Computed values

| Crystal | Symmetry | System | Method | Remark | Result | expt. |
|---|---|---|---|---|---|---|
| cubic BaTiO3 | - | - | GGA-PBE | doubtful | harmonic mean of the directional hole effective masses 1.169 m₀ | - |
| Ba2GaTaO6 | Fm-3m | - | SevenNet-l3i5+D3(BJ) (machine-learned potential) | - | shear modulus (VRH average) 85.53 GPa; Hill-averaged Young's modulus 217.2 GPa; Poisson's ratio from the Hill-averaged bulk and shear moduli 0.270; polycrystalline longitudinal elastic wave velocity v_l 5.912 km/s; transverse elastic wave velocity in the polycrystal 3.321 km/s; elastic-constant Debye temperature T_D 464.3 K | - |
| Sc2BiAlO6 | R3 | - | GGA-PBEsol | - | heat of formation -2.9 eV atom⁻¹ | - |
| Sn2SiGeSe8 | - | 2D form, isotropic in-plane strain of +2.4% | r2SCAN+rVV10 | - | calculated E_g^dir 0.590 eV | - |
| MgZnSi2N4 | Pc | +3.6% shear strain between [010] and [001] | PBE+D4 | doubtful: it includes the strain energy of another functional's geometry | total energy per atom referenced to zero strain 4.635 meV atom⁻¹ | - |
| indium aluminum nitride (In3AlN4) | P-43m, no. 215 | in the unit cell of Ga3AlN4 | GGA-PBEsol | - | minimum optical phonon frequency ω_min at the Γ point (imaginary modes negative) 57.06 cm^-1; direction-averaged optical dielectric constant 6.218; orientationally averaged refractive index in the long-wavelength limit 2.494; birefringence (n_e − n_o) 0.000 | - |
| cerium platinum silicide (CePtSi2) | Cmcm, no. 63 | under biaxial strain of +1% in the (100) plane, other dimensions fixed | GGA-PBE | - | DOS within ~0.2 eV of E_F 1.532 states/eV per atom; spin polarization P close to the Fermi level 60.24 %; largest atomic spin magnetic moment 0.404 μB; total energy per atom referenced to zero strain 3.458 meV atom⁻¹; mean in-plane stress σ_∥ (positive = tensile) 2.833 GPa | unstrained CePtSi2 (CeNiGe2-type orthorhombic, Cmcm): ordered moment 0.45 μB (powder, for Ce, 0.3 K, neutron diffraction) |
| scandium aluminum nitride (Sc4AlN5) | R-3m, no. 166 | - | PET-MAD-S 1.6 (machine-learned potential) | - | shear modulus (VRH average) 164.4 GPa; Hill-averaged Young's modulus 391.1 GPa; elastic modulus C11 436.0 GPa; elastic modulus C12 109.6 GPa; elastic modulus C13 84.68 GPa; elastic modulus C33 461.9 GPa | - |
| HfTiS2Se2 | - | sheet, +0.5% uniaxial strain along a shortest lattice vector | HSE06 | - | valence band maximum below the vacuum level 6.0 eV | - |
| vanadium tantalum nitride (VTaN2) | P-3m1, no. 164 | - | LDA | doubtful: it includes the strain energy of another functional's geometry | heat of formation -1.4 eV atom⁻¹ | - |
| strontium lanthanum tin oxide (SrLa2SnO6) | P21/c, no. 14 | - | SevenNet-0 (machine-learned potential) | without LO-TO splitting | top zone-centre optical mode 588 cm^-1 | - |
| indium gallium phosphide (In2Ga5P7) | R3m, no. 160 | - | GGA-PBE | - | calculated band gap 0.8 eV | - |
| lanthanum aluminum oxide (LaAlO3) | I4/mcm, no. 140 | - | r²SCAN | - | calculated E_g^dir 4.165 eV | LaAlO3 (R-3c): band gap 5.6 eV (single crystal, optical measurement) |
| H4NiO2BrCl | Cm, no. 8 | - | MS2 | - | net spin moment 0.2 μB per atom | - |
| Sn3SSe2 | P-3m1 | on the lattice of Pb3SSe2 | GGA-PBEsol | doubtful | shear modulus (VRH average) 28.24 GPa; Hill-averaged Young's modulus 68.86 GPa; elastic modulus C11 76.36 GPa; elastic modulus C12 19.31 GPa; elastic modulus C13 27.42 GPa; elastic modulus C33 66.93 GPa | - |
| orthorhombic Ag2SO4 | Fddd, no. 70 | - | GGA-PBEsol | - | electron band mass 0.47 m₀ | - |
| WSSe | P3m1, no. 156 | - | PBE+D3(BJ) | - | heat of formation -0.7 eV atom⁻¹ | - |
| Pd-Pt-Ni compound PdPtNi | P3m1, no. 156 | - | MACE-MPA-0 (machine-learned potential) | - | elastic modulus C44 62.33 GPa; Poisson's ratio from the Hill-averaged bulk and shear moduli 0.342; polycrystalline longitudinal elastic wave velocity v_l 4.581 km/s; transverse elastic wave velocity in the polycrystal 2.244 km/s; elastic-constant Debye temperature T_D 309.5 K | - |
| PbRuPAs | P3m1, no. 156 | - | GGA-PBEsol | - | cell length a 3.588 Å; unit-cell parameter c 8.237 Å; ρ_calc 7.489 g/cm³; mean nearest-neighbour distance 2.416 Å | - |
| SnZnPF | P4/mmm, no. 123 | - | GGA-PBE | without LO-TO splitting | top zone-centre optical mode 349 cm^-1 | - |
| barium iron tin oxide (Ba2FeSnO6) | Pmmm, no. 47 | - | GGA-PBE | - | heat of formation -2.1 eV atom⁻¹ | - |
| zirconium molybdenum nitride (ZrMoN2) | P-3m1, no. 164 | - | GGA-PBE | - | mean Fermi velocity ⟨v_F⟩ 3.319 10⁵ m/s | - |
| In2Hf2O7 | C2/m | - | GGA-PBE | - | calculated E_g^dir 2.595 eV | - |
| titanium molybdenum nitride (TiMoN) | I41md, no. 109 | ε_[100] = +2.4%, uniaxial | revPBE | - | DOS within ~0.2 eV of E_F 0.789 states/eV per atom | - |